Computed values

[r²SCAN] BaIn2Pb2 (I4/mmm): mass per unit volume = 7.65 g cm⁻³, formation energy ΔEcp relative to the most competing phases = 70 meV atom⁻¹, E_coh = 2.88 eV/atom, electronic density of states at the Fermi level N(EF) = 0.36 per eV per atom
[r²SCAN] NaTlAg2Cl4 (Pmmm) (remark: without LO-TO splitting): highest-frequency Γ mode without LO–TO splitting = 230 cm-1
[PBE] I2Nb2P (P-3m1): mean atomic volume = 27.4 Å³/atom
[PBEsol] VCoB (Pnma), wavelength: 450, thickness: 10: C*ab = 2, α_sol (flat surface) = 38 %, daylight transmittance at a film thickness of 10 nm = 15 %, width of the photon-energy interval showing hyperbolic behaviour = 0.00 eV, reflectivity difference ΔR between polarisations at λ = 450 nm = 7 points
[r²SCAN] lead(II) metavanadate (P-3): mass per unit volume = 5.81 g cm⁻³, formation energy ΔEcp relative to the most competing phases = 5 meV atom⁻¹, E_coh = 5.54 eV/atom; vs measured: PbV2O6 (Pnma): density = 5.88 g/cm³
[r²SCAN] CLiN3Sn (R3m): me* = 0.36 m0
[PBE] AlOs2Si (Fm-3m): net magnetic moment μ = 0.00 μB/atom
[r²SCAN] Au3Li (P6_3/mmc): ρ(300 K) for 8 nm × 8 nm wire from r2SCAN = 13.2 uOhm cm
[r²SCAN] rubidium trifluorocadmate (P6_3mc): net magnetic moment μ = 0.00 μB/atom
[PBEsol] CdHg2IrTm4 (P4/mmm): average linear CTE at 300 K from full quasi-harmonic PBEsol calculations = 15.4 ppm/K, fraction of the positive contribution to thermal expansion canceled by modes with negative Grüneisen parameters at 300 K (PBEsol) = 0.0 %
[r²SCAN] AsF6K2Li (Fm-3m): mass per unit volume = 3.33 g cm⁻³, formation energy ΔEcp relative to the most competing phases = 76 meV atom⁻¹, E_coh = 3.86 eV/atom
[r2SCAN+rVV10] KNaO3Te (R3c): calculated Eg = 4.13 eV
[r2SCAN+rVV10] NSr2Tl (Cmcm): formation energy = -0.66 eV/atom
[r²SCAN] MgNaSb (F-43m): mean atomic volume = 27.8 Å³/atom; vs measured: MgNaSb (P4/nmm): volume = 27.57 Å³/atom (diffraction)
[r2SCAN, from the optical spectrum] Ca3Ni4As4 (P-6m2): conduction-electron plasma energy = 3.67 eV
[r²SCAN] AgCr2Li3O8 (C2): mass per unit volume = 3.54 g cm⁻³, formation energy ΔEcp relative to the most competing phases = 31 meV atom⁻¹, E_coh = 4.53 eV/atom
[r²SCAN] AuGaMg (P-62m): formation energy = -0.45 eV/atom
[r²SCAN] HgLi9 (R-3m): formation energy = -0.11 eV/atom
[r2SCAN+rVV10] Li3O2PS2 (P2_1): formation energy = -1.81 eV/atom
[r²SCAN] GeO6Zr2 (C2): mass per unit volume = 5.90 g cm⁻³, E_coh = 6.61 eV/atom
[HSE06] PdGeSe (P213): calculated Eg = 0.15 eV
[r²SCAN] Na2PtH3 (Immm): mass per unit volume = 5.36 g cm⁻³, E_coh = 2.87 eV/atom, electronic density of states at the Fermi level N(EF) = 0.099 per eV per atom
[r²SCAN] ReSi4V (Cmmm): mean atomic volume = 12.7 Å³/atom
[r²SCAN] GaH2I2P (C222_1): net magnetic moment μ = 0.00 μB/atom